Experiment gives CsCdBr3 (P63/mmc) an optical gap of 4.1 eV (experimental value quoted from earlier work). We ran GLLB-SC on cubic perovskite CsCdBr3 [Pm-3m] and found that its calculated E_gap is 1.94 eV.
When ordered Sn0.125Si0.375Ge0.5 [Amm2] (+1.2% strain applied along the [010] axis) is calculated with DFT (PBEsol), the lattice parameter along the a axis is 4.017 Å, the unit-cell edge length b is 8.151 Å, the c lattice constant is 11.34 Å, the crystal density is 4.414 g/cm^3, the mean NN distance is 2.436 Å and the minimum first-shell distance around Ge is 2.394 Å.
When TiMoCo4 [F-43m] is calculated with PET-OMat-S (machine-learned potential), the volume is 12.1 Å3/atom.
We ran PBE+D3(BJ) on WMo3S8 [Pmm2] (+1.2% biaxial strain in the (010) plane) and found that its distance from W to its farthest first-shell neighbor is 2.412 Å and its strain perpendicular to the (010) plane is -0.386 %.